Calculated properties

Calculations on CuAsO4 (space group Cmmm, no. 65) with r2SCAN+U+rVV10 yield a calculated Eg^dir of 0.79 eV.
With HSE06, we obtain for Sc3O4F (space group Pnma, no. 62) a calculated Eg^dir of 6.52 eV.
Calculations on sodium platinum oxide (Na3PtO4) (space group P2/c, no. 13) with r2SCANh yield a calculated Eg^dir of 0.99 eV, a ρ_calc of 5.91 g/cm^3 and an energy relative to competing phases of 30 meV atom⁻¹.
Experiment gives Cd0.25Zn0.75O (alloy, P63mc) a band gap of 2.46 eV (film, near-band-edge luminescence). Calculations on ordered Cd0.25Zn0.75O (space group Pmn21, no. 31) with HSE06 yield a calculated Eg^dir of 2.00 eV and a calculated electronic band gap Eg with SOC included of 1.99 eV.